Simulation summary

[RPBE] Zr2Fe3Ir (P63/mmc), (10-10) surface, slab: large: adsorption energy of O by RPBE = -2.499 eV
[HSE06] LaSb₃O₉ (Cmcm): volume = 13.2 Å³/atom; vs measured: LaSb3O9 (P21/m): volume 13.25 Å³/atom (293 K, diffraction)
[r2SCAN] (100)-oriented Ag₅Au₄Zn₂ surface (P2/m): surface energy = 0.82 J/m2
[r2SCAN] MgV₄O₁₀ (P2₁/m): density = 3.44 g/cm³, energy above competing phases = 51 meV/atom, cohesive energy = 5.86 eV/atom
[r2SCAN+rVV10] (230)-oriented MgAl₂SiN₄ surface (Pmn2₁): surface energy = 2.43 J/m2
[r2SCAN+rVV10] LiAlO2 (P41212): formation energy = -2.98 eV/atom; vs measured: formation enthalpy -1190 kJ/mol (298 K, Kubaschewski's thermochemical tables)
[r2SCAN+U, scaled to measurement] 1:2 ordered perovskite Ba₃MgTa₂O₉: energy of Mn²⁺'s emission from r2SCAN+U = 1.75 eV
[r2SCAN+rVV10] ordered CdTe₀.₂Se₀.₈ (P3m1): calculated least direct gap = 0.43 eV; vs measured: CdTe0.2Se0.8 (alloy, P63mc): band gap 1.56 eV (film, optical absorption)